Calculated properties

DFT-PBEsol gives BaGaPd2 (R-3m) a volume of 23 Å³/atom.
MACE-MPA-0 (machine-learned potential) gives CoIrSc2 (Fm-3m) a volume of 16 Å³/atom.
DFT-r2SCAN predicts that Ti2GaGe (P63/mmc) has a volume of 18 Å³/atom.
PET-OMat-S (machine-learned potential) predicts that BrClIn2 (P4/mmm) (1 + 1 superlattice) has a volume of 36 Å³/atom.
HSE12 gives HfZrNi2Ge4 (P4mm) a volume of 16 Å³/atom.
DFT-PBEsol predicts that Mg2Pb2Se3Sn2Te3 (Pm) (1 + 1 superlattice) has a volume of 28 Å³/atom.
PET-OMAD-S (machine-learned potential) predicts that AgLi2Y (F-43m) has a volume of 20 Å³/atom.
DFT-PBEsol predicts that B3Cr2 (Cmcm) has a volume of 8 Å³/atom. When it is measured, the volume is 8.10 Å³/atom (diffraction).
mBEEF predicts that TlSnBi (P3m1) has a volume of 29 Å³/atom.
DFT-PBEsol predicts that NiRh2Ta (Amm2) has a volume of 14 Å³/atom.
HSE03 gives Co2MgNb (Fm-3m) (remark: doubtful) a volume of 15 Å³/atom.
r²SCAN+D3(BJ) predicts that AgPO2 (Pm) has a volume of 15 Å³/atom.
DFT-HSE06 predicts that Pb2SSe (P4/mmm) (3 + 3 superlattice) has a volume of 28 Å³/atom.
DFT-HSE06 predicts that AlB2-type yttrium diboride has a volume of 12 Å³/atom. Experiment gives it a volume of 12.12 Å³/atom (diffraction).
rMS-RPBEl predicts that NOTi2 (P4/mmm) has a volume of 10 Å³/atom.
DFT-PBEsol gives CoSbTi2 (P2_1/m) a volume of 17 Å³/atom.
PET-MAD-S 1.6 (machine-learned potential) gives Nb3Pt2Ta3 (R-3) (2 + 2 superlattice) a volume of 17 Å³/atom.
DFT-PBEsol predicts that AsS2Te (P1) has a volume of 28 Å³/atom.
DFT-PBEsol gives AgCoCu4 (C2/m) (2 + 2 superlattice) a volume of 12 Å³/atom.
r²SCAN+SOC gives VRh (Cmmm) a volume of 13 Å³/atom. Measurements on VRh (P4/mmm) find a volume of 13.58 Å³/atom (diffraction).
r²SCAN+rVV10 predicts that CrHfC2 (I41/amd) (remark: doubtful) has a volume of 11 Å³/atom.
MACE-MPA-0+D3(BJ) (machine-learned potential) gives Hf2Fe3As2 (R3m) a volume of 14 Å³/atom.
DFT-PBEsol gives AsCa2H2Mn2Sb (P4mm) (1 + 1 superlattice) (remark: not the ground state) a volume of 16 Å³/atom.
DFT-PBEsol gives InMg2Rh3 (P4/mmm) a volume of 15 Å³/atom.
DFT-r2SCAN gives φ-AgIn2 a volume of 22 Å³/atom. As measured, it has a volume of 22.17 Å³/atom (diffraction).
SevenNet-l3i5 (machine-learned potential) gives YNi2In (Pmma) a volume of 18 Å³/atom.
DFT-PBEsol gives Co2NiPdSi4 (P1) (2 + 2 superlattice) a volume of 11 Å³/atom.
MACE-MPA-0+D3(BJ) (machine-learned potential) gives BCuHg2Se4 (I-4) a volume of 22 Å³/atom.
DFT-r2SCAN gives CoIrMn2Pt4 (P4/mmm) (1 + 1 superlattice) (remark: doubtful: the cell isn't fully relaxed) a volume of 14 Å³/atom.
Stillinger-Weber (force field) predicts that SSeTe2Zn4 (I-4) has a volume of 25 Å³/atom.
DFT-r2SCAN predicts that AuNiPtZn (P4/mmm) (1 + 1 superlattice) has a volume of 14 Å³/atom.
MACE-MPA-0 (machine-learned potential) predicts that Al2Mg4NiPd (P-6m2) (1 + 1 superlattice) has a volume of 18 Å³/atom.